{"formula": "Na3ReO4", "sg": "Imm2", "xc": "r²SCAN", "remark": "doubtful", "effective mass of electrons [m_0]": 6.85}
{"formula": "MgYNi4", "sg": "F-43m", "xc": "PBEsol+DMFT", "calculated band gap [eV]": 0.00}
{"formula": "Na4ZnSb2", "sg": "R-3m", "xc": "HSE", "ΔE_f [eV/atom]": -0.43}
{"formula": "Mg4CdZnS6", "sg": "P2/m", "xc": "GGA-PBEsol", "effective mass of electrons [m_0]": 0.30}
{"formula": "Ag3PSe4", "sg": "Pmn21", "case": "+1.6% biaxial strain in the (100) plane", "xc": "r²SCAN", "lattice parameter a [Å]": 7.838, "lattice parameter b [Å]": 7.455, "length of lattice vector c [Å]": 6.779, "density [g/cm³]": 5.622, "average nearest-neighbor distance [Å]": 2.382, "distance from silver to the closest atom in its first coordination shell [Å]": 2.623}
{"formula": "Sr2NiPt3Si4", "sg": "P-4m2", "xc": "GGA-PBEsol", "DOS within ~0.2 eV of E_F [states/eV per atom]": 0.481, "Voigt–Reuss–Hill shear modulus [GPa]": 43.70, "VRH-averaged elastic modulus E [GPa]": 117.4, "stiffness matrix element C11 [GPa]": 187.2, "stiffness matrix element C12 [GPa]": 75.62, "stiffness matrix element C13 [GPa]": 104.6}
{"formula": "Hf2NbSi2Ge", "sg": "Cmmm", "xc": "optB88-vdW", "remark": "doubtful", "DOS within ~0.2 eV of E_F [states/eV per atom]": 0.490}
{"formula": "CoNi2Si6", "sg": "I4/mmm", "xc": "GGA-PBEsol", "DOS within ~0.2 eV of E_F [states/eV per atom]": 0.156}
{"formula": "Pb2MgSnS4", "sg": "Pmm2", "xc": "r²SCAN", "ΔE_f [eV/atom]": -0.79}
{"formula": "manganese(II) telluride", "sg": "P42/mnm", "case": "on the lattice of ZnTe", "xc": "GGA-PBEsol", "average nearest-neighbor distance [Å]": 2.636, "mean distance between the manganese site and the 4 closest atoms [Å]": 2.665}
{"formula": "Pd2Ge3", "sg": "P63/mmc", "xc": "GGA-PBEsol", "remark": "doubtful", "length of lattice vector c [Å]": 12.48}
{"formula": "CO2", "sg": "P42/mnm", "case": "at 0.5 GPa", "xc": "DFT-LDA", "mean atomic volume [Å3/atom]": 12.0, "observed": "CO2 (Pa-3) at ambient pressure: volume = 14.82 Å³/atom (150 K, diffraction)"}
{"formula": "manganese tetraboride", "sg": "Immm", "xc": "r²SCAN", "lattice parameter a [Å]": 2.948, "lattice parameter b [Å]": 4.618, "length of lattice vector c [Å]": 5.346, "density [g/cm³]": 4.480, "average nearest-neighbor distance [Å]": 1.773, "distance from boron to the closest atom in its first coordination shell [Å]": 1.704, "observed": "MnB4 (C2/m): density = 4.45 g/cm³ (X-ray density)"}
{"formula": "ZrS3", "sg": "P21/m", "case": "-1.5% uniaxial strain along [001]", "xc": "rev-vdW-DF2", "hole effective mass (harmonic mean over directions) [m_0]": 0.686, "energy difference ΔE with respect to the unstrained lattice [meV/atom]": 0.824, "uniaxial stress (tension positive) [GPa]": -0.748, "observed": "unstrained ZrS3 (P21/m): hole mass = 0.87 m_e (along b, nano-ARPES)"}
{"formula": "AgInSeTe", "sg": "R3m", "case": "-2.4% biaxial strain in the (0001) plane", "xc": "GGA-PBEsol", "DOS within ~0.2 eV of E_F [states/eV per atom]": 0.294, "energy difference ΔE with respect to the unstrained lattice [meV/atom]": 8.778, "mean biaxial stress (tension positive) [GPa]": -1.773}
{"formula": "BeZnHg3Te5", "sg": "Pm", "case": "-3% biaxial strain in the (001) plane, other dimensions held", "xc": "GW (G0W0@r2SCAN)", "calculated minimum direct energy gap [eV]": 0.842}
{"formula": "Ti6Co4Si3Ge3", "sg": "Amm2", "case": "on the lattice of Hf6Co4Si3Ge3", "xc": "HSE", "DOS within ~0.4 eV of E_F [states/eV per atom]": 0.573}
{"formula": "LaLuCu2O6", "sg": "R32", "case": "at 8 GPa", "xc": "r²SCAN", "ΔV/V_0 [%]": -3.858}
{"formula": "CH7P7O4", "sg": "Pc", "case": "at 4.5 GPa", "xc": "HSE06+D3(BJ)", "remark": "doubtful", "effective mass of electrons [m_0]": 1.60}
{"formula": "NaNbO3", "sg": "P4mm", "case": "+3.6% shear strain between [001] and [110]", "xc": "GGA-PBEsol", "remark": "doubtful", "hole effective mass (harmonic mean over directions) [m_0]": 1.592}
{"formula": "RbLaO2", "sg": "R-3m", "xc": "optB88-vdW", "calculated minimum direct energy gap [eV]": 3.376}
{"formula": "TiVS2", "sg": "P312", "xc": "r2SCAN-L", "DOS within ~0.4 eV of E_F [states/eV per atom]": 0.779}
{"formula": "ordered Cd0.8Zn0.2S", "sg": "I-4m2", "case": "-0.8% biaxial strain in the (001) plane", "xc": "Stillinger-Weber (force field)", "mean atomic volume [Å3/atom]": 23.5}
{"formula": "VFeCoGa", "sg": "F-43m", "xc": "MS1", "total magnetic moment per atom [Bohr magnetons per atom]": 0.25}